Crystal & Space group & Case & Theory & Cell volume per atom [Å³/atom] & experiment \\
\hline
InGa4AlN6 & Cm & - & PET-OMat-S (machine-learned potential) & 12.2 & - \\
VCr3B3C & Amm2 & +1.6% biaxial strain in the (001) plane & MACE-MPA-0 (machine-learned potential) & 8.4 & - \\
orthorhombic scandium yttrium aluminum oxide Sc2YAl3O9 & No. 65 & - & SevenNet-l3i5 (machine-learned potential) & 10.0 & - \\
rock-salt NbC & Fm-3m & - & DFT (r2SCAN) & 11.2 & volume = 11.16 Å³/atom (diffraction) \\
trigonal indium gallium aluminum nitride InGa2Al3N6 & No. 156 & - & PET-MAD-S 1.6+D3(BJ) (machine-learned potential) & 11.5 & - \\
orthorhombic AlB5N6 & No. 38 & - & MACE-MPA-0+D3(BJ) (machine-learned potential) & 9.4 & - \\
monoclinic titanium vanadium nitride Ti4V3N7 & No. 12 & +1% axial strain in the [100] direction & DFT (PBEsol) & 9.0 & - \\
Th2S3-type Ti2O3 & - & (001)-plane biaxial strain: +3% & SevenNet-0 (machine-learned potential) & 9.4 & unstrained Ti2O3 (R-3c): volume = 10.44 Å³/atom (diffraction) \\
WMo3S8 & Imm2 & -1% biaxial strain in the (010) plane & optB88-vdW & 18.3 & - \\
Ta2NbCN2 & Pm & - & MACE-MPA-0 (machine-learned potential) & 11.7 & - \\
hexagonal SiC & No. 187 & - & PBE+D3(BJ) & 8.8 & SiC (R3m): volume = 10.36 Å³/atom (diffraction) \\
tetragonal indium gallium phosphide InGa2P3 & No. 119 & - & MACE-MPA-0 (machine-learned potential) & 22.8 & - \\